Simulation summary

formula	symmetry	system	measured	theory	calculated lowest direct bandgap [eV]
2H-carborundum	#186	-3% uniaxial strain along [1-100], other dimensions held	unstrained SiC (3C, F-43m): smallest direct gap = 6.0 eV (298 K)	GW (G0W0 from LDA)	5.037
monoclinic Sn2AlAgK4	#12	-	-	DFT (LDA)	0.498
tetragonal HfAl2PbO6	#123	at 6 GPa	-	HSE06@PBE	4.145
Ge3Si5	Amm2	+2% biaxial strain in the (100) plane, other dimensions held	-	DFT-PBE	0.521
trigonal AlInN2	#156	-	Al0.5In0.5N (alloy, wurtzite, P63mc): optical gap = 2.56 eV (film, sputtered on sapphire, degenerate n-type 10^20-10^21 cm-3, Burstein-Moss shifted)	DFT-PBE	0.902
tetragonal Ge2SiN4	#122	-3% uniaxial strain along [100]	-	DFT-PBE	2.541
fluorite cadmium difluoride	#225	on the lattice of CaF2	unstrained CdF2 (Fm-3m): smallest direct gap = 8.4 eV	GW (G0W0 from PBE)	6.083
Al5GaN6	P3m1	-	-	rSCAN	4.190
monoclinic AlGa5P4As2	#8	-3% biaxial strain in the (100) plane	-	DFT-r2SCAN	1.759
rhombohedral MgSnSTe	#160	-1.5% biaxial strain in the (0001) plane	-	TASK	2.116
vacancy-ordered double perovskite Rb2TiCl6	Fm-3m	-	-	HSEsol	3.475
4H diamond (carbon)	#194	-	C (diamond, Fd-3m): smallest direct gap = 7.12 eV (single crystal, 133 K, reflectance)	rev-vdW-DF2	5.417